C2H6Hg (space group No. 14) by HSE06+D3 -> calculated band gap 5.22 eV
Hg3MgS2Se2 (space group No. 42), keeping the MgCd3S2Se2 lattice by DFT (r2SCAN) -> calculated band gap 0.53 eV
calcium thioaluminate (CaAl2S4) (space group No. 97), -1.6% [100] uniaxial strain by evGW0@r2SCAN -> calculated band gap 5.34 eV; vs lab value: unstrained CaAl2S4 (Fddd): band gap 4.83 eV (single crystal, 13 K, optical absorption)
SnMg7 (space group No. 225), biaxial ε∥ = +1%, (001) plane by HSEsol -> calculated band gap 0.00 eV
chalcopyrite cadmium germanium arsenide by DFT-PBEsol -> calculated band gap 0.00 eV; vs lab value: band gap 0.52 eV (298 K)
C15H7Cl2N4O2 (space group P21/c), at 2 GPa by HSE12s -> calculated band gap 0.48 eV
sulphur trioxide (SO3) (space group No. 114), under 2 GPa by SCAN+rVV10 -> calculated band gap 6.14 eV
CdAl2O4 (space group P21/m), -2% biaxial strain in the (001) plane by hybrid DFT (HSE06) -> calculated band gap 4.07 eV
Co7Pt3Fe2 (space group No. 12) by PBEsol+DMFT -> calculated band gap 0.00 eV
MoSnS4 (space group No. 8), keeping the SnMoSe4 lattice by r2SCAN+rVV10 -> calculated band gap 0.00 eV
Sn2Pb3SSe4 (space group No. 160) by hybrid DFT (HSE06) -> calculated band gap 0.34 eV
chalcopyrite zinc tin antimonide, +0.8% [110] uniaxial strain by hybrid DFT (HSE06) -> calculated band gap 0.45 eV; vs lab value: unstrained ZnSnSb2 (chalcopyrite, I-42d): band gap 0.4 eV
VCsCl6 (space group No. 216) by hybrid DFT (HSE06) -> calculated band gap 2.07 eV
AlO2 (space group No. 2) by MVS -> calculated band gap 2.93 eV
Ag2CuNTe4 (space group I-42m) by OFR2 -> calculated band gap 0.00 eV
NbTi7S8 (space group No. 187) by WC -> calculated band gap 0.00 eV
niobium ditelluride (NbTe2) (space group No. 194), biaxial ε∥ = +2%, (0001) plane by vdW-DF3-opt2 -> calculated band gap 0.00 eV; vs lab value: unstrained NbTe2 (C2/m): band gap 0 eV (a metal, no gap)
B6NP4As (space group P3m1), at 2.5 GPa by GLLB-SC -> calculated band gap 0.60 eV
HgPbSe2 (space group No. 38), under 4 GPa by r2SCAN+rVV10 -> calculated band gap 0.00 eV
CB4Cl6O (space group No. 160), under 1 GPa by r2SCAN+D3(BJ)-ATM -> calculated band gap 4.44 eV
GaPt2Fe (space group No. 139), -1% [001] uniaxial strain by DFT (r2SCAN) -> calculated band gap 0.00 eV
Al2InP3 (space group No. 12) by SCAN -> calculated band gap 0.83 eV
SnTiS4 (space group No. 10) by hybrid DFT (HSE06) (remark: doubtful) -> calculated band gap 0.42 eV
Pt2SnNbS8 (space group No. 10) by r2SCAN+rVV10 -> calculated band gap 0.00 eV
Y2C3N6 (space group No. 167), biaxial ε∥ = +1.2%, (0001) plane by hybrid DFT (HSE06) -> calculated band gap 5.26 eV
aluminum selenide (Al2Se3) (space group No. 33), +0.8% [100] uniaxial strain by evGW0@r2SCAN -> calculated band gap 2.05 eV; vs lab value: unstrained Al2Se3 (defect wurtzite, P63mc): band gap 3.1 eV (300 K)
monoclinic zirconium dioxide, +2.25% [100]/[010] shear strain by hybrid DFT (HSE06) -> calculated band gap 5.30 eV; vs lab value: unstrained ZrO2 (P21/c): band gap 5.5 eV
CrKCs2BrCl5 (space group No. 107) by hybrid DFT (HSE06) -> calculated band gap 3.64 eV
Sn3ZrSe8 (space group No. 164), +3.38% [11-20]/[0001] shear strain by HSE06+D3 -> calculated band gap 0.91 eV
GaAl5NP3As2 (space group No. 6) by SCAN0 -> calculated band gap 1.77 eV
C2N2S (space group No. 61) by DFT (LDA) -> calculated band gap 3.53 eV
Ga3Ag2Ca (space group No. 191), keeping the SrAg2Ga3 lattice by DFT (LDA) -> calculated band gap 0.00 eV